First-principles data

We ran GW (G0W0@r²SCAN) on orthorhombic SnSe (Pnma) and found that its calculated bandgap is 1.28 eV. Experiment gives it a band gap of 0.88 eV (polycrystal, 95% dense, UV-Vis-NIR reflectance).
We ran r²SCAN+rVV10 on C4H6N3NaO6 (P2_1/c) and found that its 1s orbital population per H atom (occupied states) is 0.4 and its occupied H 1s band center relative to the valence band maximum is -6.63 eV.
When Y4MgS5 (I4/m) is calculated with r2SCAN meta-GGA, the NN Mg–S separation is 2.60 Å and the NN Y–S separation is 2.73 Å.
We ran r2SCAN meta-GGA on BaPb3 (R-3m) and found that its g(EF) is 0.49 per eV per atom.
When Ba4PdPtCl2 (P2/m) is calculated with r²SCAN+rVV10, the reflectance dip wavelength is 510 nm and the dip reflectivity R_dip is 19 %.
When HfMoSn4 (I4/mcm) is calculated with r2SCAN meta-GGA, the σ_abs/V for a small spherical nanoparticle in water at λ = 400–700 nm is 11 μm²/μm³ and the σ_abs/V for a small spherical nanoparticle in water at λ = 700–1350 nm is 2.9 μm²/μm³.
We ran r2SCAN meta-GGA on PaSc2Os3 (P-3m1) and found that its interband contribution to ε2 at 0.5 eV is 12, its interband contribution to ε2 at 0.75 eV is 18, its interband contribution to ε2 at 1 eV is 25, its interband contribution to ε2 at 1.25 eV is 30, its interband contribution to ε2 at 1.5 eV is 29 and its interband contribution to ε2 at 2 eV is 23.
When Ba7Ir(BO3)6 (R-3) is calculated with r2SCAN meta-GGA, the modulus of elasticity in shear is 30.5 GPa, the Young's modulus of elasticity is 80.3 GPa, the lateral contraction ratio ν is 0.31, the mass density is 5.32 g/cm³, the bulk modulus under hydrostatic loading is 69.9 GPa and the universal anisotropy index (5G_V/GR + KV/KR − 6) is 0.17.
We ran r2SCAN meta-GGA on LaInGe (Cmcm) and found that its g(EF) is 0.30 per eV per atom.
When SrCu2AlSe4 (I-42m) is calculated with r2SCAN meta-GGA, the NN Al–Se separation is 2.39 Å, the NN Cu–Se separation is 2.49 Å and the NN Sr–Se separation is 3.13 Å.
We ran r2SCAN meta-GGA on CaHPO4 (P1) and found that its ∂Eg/∂p is 69.5 meV/GPa, its calculated ∂Eg/∂(ln V) is -5.52 eV, its calculated hydrostatic deformation potential of the lowest direct gap (dE/d ln V) is -5.52 eV and its bulk modulus under hydrostatic loading is 79.5 GPa.
When MgNiAu2O6 (C2/c) is calculated with r²SCAN+U, the modulus of elasticity in shear is 58.3 GPa, the Young's modulus of elasticity is 151 GPa, the lateral contraction ratio ν is 0.30, the mass density is 8.16 g/cm³, the bulk modulus under hydrostatic loading is 118 GPa and the universal anisotropy index (5G_V/GR + KV/KR − 6) is 0.79.
We ran r2SCAN meta-GGA on HfNbRu2 (P4/mmm) and found that its cell volume per atom is 16.3 Å³/atom.
We ran r²SCAN+U shifted to the HSE06 gap on MgV2O4 (Pbcm) and found that its index of refraction for a-polarized light (589 nm) is 2.32, its index of refraction along b at a wavelength of 589 nm is 2.29 and its index of refraction along c at a wavelength of 589 nm is 2.34.
We ran r2SCAN meta-GGA on Ca3Cu3Zn (C2/m) and found that its cell volume per atom is 21.9 Å³/atom.
When Cs6NiSi2S8 (P-1) is calculated with r²SCAN+rVV10, the cell volume per atom is 32.7 Å³/atom.
We ran r²SCAN+U on double perovskite La2CoPtO6 and found that its ∂Eg/∂p is 6.0 meV/GPa, its calculated ∂Eg/∂(ln V) is -1.00 eV, its calculated hydrostatic deformation potential of the lowest direct gap (dE/d ln V) is -0.72 eV, its volume dependence of the magnetic moment, ∂ln m/∂ln V is 0.10 and its bulk modulus under hydrostatic loading is 167 GPa.
When Sc2Pt5Si3 (Cmc2_1) is calculated with r2SCAN meta-GGA, the N_3d(EF) of Sc in states/(eV·Sc atom) is 0.54, the N_5d(EF) of Pt in states/(eV·Pt atom) is 0.23 and the N_3p(EF) of Si in states/(eV·Si atom) is 0.31.
We ran r2SCAN meta-GGA on TiNbCo2 (P4/mmm) and found that its 3d orbital population per Ti atom (occupied states) is 2.9, its mean energy of the filled titanium 3d states measured from the Fermi level is -2.18 eV, its 4d orbital population per Nb atom (occupied states) is 4.4, its mean energy of the filled niobium 4d states measured from the Fermi level is -2.44 eV, its 3d orbital population per Co atom (occupied states) is 7.7 and its mean energy of the filled cobalt 3d states measured from the Fermi level is -2.59 eV.
When YPd4Ge2 (P4_2/mnm) is calculated with r2SCAN meta-GGA, the incompressibility is 144 GPa.
When RhZn5 (Cmmm) is calculated with r2SCAN meta-GGA, the σ_abs/V for a small spherical nanoparticle in water at λ = 400–700 nm is 16 μm²/μm³ and the σ_abs/V for a small spherical nanoparticle in water at λ = 700–1350 nm is 4.3 μm²/μm³.
When C15H7NO3S (P-1) is calculated with r²SCAN+rVV10, the CBM effective mass is 5.30 m₀.
When C2H8AgN2O4Re (P-1) is calculated with r²SCAN+rVV10 shifted to the HSE06 gap, the E_onset (direct absorption, α = 1/μm) is 4.01 eV, the calculated E_onset − Eg is 0.13 eV, the E_onset (direct absorption, α = 10/μm) is 5.40 eV, the α at 589 nm (direct transitions only) is 0.00 per μm and the photovoltaic efficiency limit of a 0.5 μm film from direct optical transitions is 0.0 %.
We ran r²SCAN+U on Ca2NpF8 (I4/mmm) and found that its magnetisation μ0M is 0.21 T.
We ran r2SCAN meta-GGA on Au3P11 (Cm) and found that its mh* (8° from c) is 0.15 m₀, its hole effective mass along b is 0.42 m₀ and its effective mass of holes at 8° to the bc-plane normal is 0.74 m₀.
When Li2NbVS4 (P-6m2) is calculated with r2SCAN meta-GGA, the maximum spin moment within an atomic sphere is 1.29 μ_B.
We ran r²SCAN shifted to the HSE06 gap on Th2TiN4 (Cmce) and found that its index of refraction for a-polarized light (589 nm) is 3.38, its index of refraction along b at a wavelength of 589 nm is 3.29 and its index of refraction along c at a wavelength of 589 nm is 3.39.
When Zn3AsIBr2 (Pm) is calculated with r²SCAN+rVV10, the average QTAIM charge of Zn is 0.76 e, the average QTAIM charge of As is -0.76 e, the average QTAIM charge of I is -0.42 e and the average QTAIM charge of Br is -0.55 e.
When Mg2Co3Sn (P6_3/mmc) is calculated with r2SCAN meta-GGA, the cell volume per atom is 15.3 Å³/atom.
When CuO (I4/m) is calculated with r2SCAN meta-GGA, the C11 is 113 GPa, the C12 is 60.3 GPa, the C13 is 79.4 GPa, the C33 is 343 GPa, the C44 is 57.1 GPa and the C66 is 29.6 GPa.
When La2YPdPt2Sn3 (Amm2) is calculated with r2SCAN meta-GGA, the C44 is 46.8 GPa, the C55 is 43.6 GPa and the C66 is 57.8 GPa.
We ran r2SCAN meta-GGA on Y3Mg3RhIrCu (P-6) and found that its resistivity–mean free path product along the worst axis is 31.2 ×10⁻¹⁶ Ω m².